DFT (PBEsol) gives RuGa2Al6 (P-62m) a density of states within about 0.2 eV of the Fermi level of 0.278 states/eV per atom.
r2SCAN meta-GGA predicts that hexagonal Ga₅Si (P6̄2m, #189) has a density of states within about 0.2 eV of the Fermi level of 0.397 states/eV per atom, a Drude plasma energy (mean over directions) of 12.56 eV, a Drude plasma energy (in the basal plane) of 12.61 eV, a Drude plasma energy (along c) of 12.47 eV, a resistivity times mean free path, ρλ (mean over directions) of 5.128 10⁻¹⁶ Ω m² and a resistivity times mean free path, ρλ (in the basal plane) of 5.099 10⁻¹⁶ Ω m².
optB88-vdW predicts that tetragonal LiPtH (P4/mmm, #123) has a density of states within about 0.2 eV of the Fermi level of 0.140 states/eV per atom, a Drude plasma energy (mean over directions) of 6.138 eV, a Drude plasma energy (in the basal plane) of 6.534 eV, a Drude plasma energy (along c) of 5.258 eV, a resistivity times mean free path, ρλ (mean over directions) of 14.07 10⁻¹⁶ Ω m² and a resistivity times mean free path, ρλ (in the basal plane) of 13.32 10⁻¹⁶ Ω m².
rVV10 gives hexagonal gallium(II) telluride a density of states within about 0.2 eV of the Fermi level of 0.026 states/eV per atom.
r2SCAN-L predicts that trigonal LaAl₂Si₂ (P3̄m1, #164) (under biaxial strain of +2% in the (0001) plane) has a density of states within about 0.2 eV of the Fermi level of 0.375 states/eV per atom, an energy relative to the unstrained cell of 5.158 meV/atom and a mean in-plane stress, positive in tension of 2.295 GPa.
rSCAN gives tetragonal HfV₂In₄ (I4/mmm, #139) a density of states within about 0.2 eV of the Fermi level of 0.481 states/eV per atom.
HSE06 hybrid DFT gives tetragonal SrPtGa₂Si (I4mm, #107) (keeping the SrPtAl₂Si lattice) a density of states within about 0.2 eV of the Fermi level of 0.307 states/eV per atom.
DFT (PBEsol) gives PdAu5 (Cmmm) a density of states within about 0.2 eV of the Fermi level of 0.322 states/eV per atom.
rVV10 gives VS2 (R-3m) (+0.8% biaxial strain in the (0001) plane) a density of states within about 0.2 eV of the Fermi level of 0.552 states/eV per atom, a mean Fermi velocity of 3.128 10⁵ m/s, a spin polarisation near the Fermi level of 2.77 %, a largest spin moment on one atom of 0.561 μB, an energy relative to the unstrained cell of 0.131 meV/atom and a mean in-plane stress, positive in tension of 0.492 GPa.
r2SCAN meta-GGA gives tetragonal MgSr₂Al₇ (P4̄m2, #115) (remark: doubtful) a density of states within about 0.2 eV of the Fermi level of 0.238 states/eV per atom.
MS1 predicts that cubic NiCu₄Sn (F4̄3m, #216) (keeping the AuCu₄Sn lattice) has a density of states within about 0.2 eV of the Fermi level of 0.598 states/eV per atom.
r2SCAN meta-GGA predicts that rhombohedral ordered Sn₀.₅Ge₀.₅ (R3̄m, #166) (under biaxial strain of -1% in the (0001) plane) has a density of states within about 0.2 eV of the Fermi level of 0.148 states/eV per atom, an energy relative to the unstrained cell of 2.102 meV/atom and a mean in-plane stress, positive in tension of -1.064 GPa.
AM05 predicts that orthorhombic ordered Nb₀.₅Ta₀.₅WSi (Fmm2, #42) has a density of states within about 0.2 eV of the Fermi level of 0.751 states/eV per atom.
r2SCAN meta-GGA predicts that tetragonal TaCoGe (P4/nmm, #129) has a density of states within about 0.2 eV of the Fermi level of 0.367 states/eV per atom.
r2SCAN meta-GGA gives tetragonal LaZn₃In (I4mm, #107) a density of states within about 0.2 eV of the Fermi level of 0.391 states/eV per atom, a shear modulus (Hill average) of 32.66 GPa, a Young's modulus (Hill average) of 84.93 GPa, an elastic constant C11 of 131.8 GPa, an elastic constant C12 of 26.89 GPa and an elastic constant C13 of 55.98 GPa.
DFT (PBEsol) gives rhombohedral ZrTaC (R3m, #160) a density of states within about 0.2 eV of the Fermi level of 0.628 states/eV per atom, a mean Fermi velocity of 4.067 10⁵ m/s, a shear modulus (Hill average) of 50.68 GPa, a Young's modulus (Hill average) of 139.3 GPa, an elastic constant C11 of 329.2 GPa and an elastic constant C12 of 113.4 GPa.
HSE06 hybrid DFT predicts that tetragonal BaGa₃Cd (I4mm, #107) has a density of states within about 0.2 eV of the Fermi level of 0.345 states/eV per atom.
r2SCAN meta-GGA predicts that WC-type zirconium monotelluride (+1.5% [112̄0] uniaxial strain) has a density of states within about 0.2 eV of the Fermi level of 0.144 states/eV per atom, an energy relative to the unstrained cell of 1.438 meV/atom and a uniaxial stress, positive in tension of 1.331 GPa.
DFT (PBEsol) predicts that rhombohedral PtNi₂Si₄ (R3̄m, #166) (pressurized to 9 GPa) has a density of states within about 0.2 eV of the Fermi level of 0.259 states/eV per atom.
HSE06 hybrid DFT predicts that ZrMoN (P4/nmm) has a density of states within about 0.2 eV of the Fermi level of 0.310 states/eV per atom, a shear modulus (Hill average) of 157.4 GPa, a Young's modulus (Hill average) of 395.1 GPa, an elastic constant C11 of 515.7 GPa, an elastic constant C12 of 149.8 GPa and an elastic constant C13 of 155.4 GPa.
HSE06 hybrid DFT gives Lu2IrNi3 (R-3m) (on the lattice of Sc2IrNi3) a density of states within about 0.2 eV of the Fermi level of 0.494 states/eV per atom.
DFT (PBEsol) gives trigonal Sc₃VP₄ (P3m1, #156) a density of states within about 0.2 eV of the Fermi level of 0.358 states/eV per atom, a shear modulus (Hill average) of 73.06 GPa, a Young's modulus (Hill average) of 181.6 GPa, an elastic constant C11 of 185.3 GPa, an elastic constant C12 of 65.29 GPa and an elastic constant C13 of 87.18 GPa.
HSE06 hybrid DFT predicts that trigonal BaSi2 (P-3m1) (-2.25% biaxial strain in the (11-20) plane) has a density of states within about 0.2 eV of the Fermi level of 0.252 states/eV per atom and a mean Fermi velocity of 6.205 10⁵ m/s.
Measurements on unstrained Fe3Ga (Fm-3m) find an ordered moment of 1.7 μB (for Fe). HSE03 predicts that L12 Fe₃Ga (under biaxial strain of -2% in the (001) plane) has a density of states within about 0.2 eV of the Fermi level of 0.379 states/eV per atom, a spin polarisation near the Fermi level of -31.33 %, a largest spin moment on one atom of 3.050 μB, an energy relative to the unstrained cell of -16.25 meV/atom and a mean in-plane stress, positive in tension of 1.310 GPa.
SCAN+rVV10 gives tetragonal Cd₂PtAg (P4/mmm, #123) (keeping the Mg₂PtAg lattice) a density of states within about 0.2 eV of the Fermi level of 0.301 states/eV per atom and a mean Fermi velocity of 10.15 10⁵ m/s.
DFT (PBEsol) predicts that orthorhombic PbGe₃Si₆ (Imm2, #44) has a density of states within about 0.2 eV of the Fermi level of 0.109 states/eV per atom, a shear modulus (Hill average) of 41.24 GPa, a Young's modulus (Hill average) of 104.6 GPa, a Poisson's ratio (Hill average) of 0.268, a longitudinal speed of sound in a polycrystal of 5.439 km/s and a transverse speed of sound in a polycrystal of 3.061 km/s.
r2SCAN meta-GGA gives tetragonal Y₃Au₂Ge (P4/mmm, #123) a density of states within about 0.2 eV of the Fermi level of 0.590 states/eV per atom, a Drude plasma energy (mean over directions) of 4.432 eV, a Drude plasma energy (in the basal plane) of 4.753 eV, a Drude plasma energy (along c) of 3.707 eV, a resistivity times mean free path, ρλ (mean over directions) of 15.29 10⁻¹⁶ Ω m² and a resistivity times mean free path, ρλ (in the basal plane) of 12.99 10⁻¹⁶ Ω m².
r2SCAN meta-GGA predicts that Hf2Ta2CN3 (P3m1) has a density of states within about 0.2 eV of the Fermi level of 0.362 states/eV per atom.
HSE06 hybrid DFT predicts that monoclinic TaGeSi (C2/c, #15) has a density of states within about 0.2 eV of the Fermi level of 0.208 states/eV per atom.
In the lab, Cu (Fm-3m) shows a plasma energy of 9.3 eV (bulk, Drude parameter). WC gives fcc copper a density of states within about 0.2 eV of the Fermi level of 0.300 states/eV per atom, a mean Fermi velocity of 10.85 10⁵ m/s, a Drude plasma energy (mean over directions) of 9.046 eV and a resistivity times mean free path, ρλ (mean over directions) of 6.564 10⁻¹⁶ Ω m².
DFT-LDA gives tetragonal HfPd₂Si₂ (I4/mmm, #139) a density of states within about 0.2 eV of the Fermi level of 0.491 states/eV per atom.
GAM predicts that tetragonal IrCuAl₂ (P4/mmm, #123) has a density of states within about 0.2 eV of the Fermi level of 0.301 states/eV per atom and a mean Fermi velocity of 5.979 10⁵ m/s.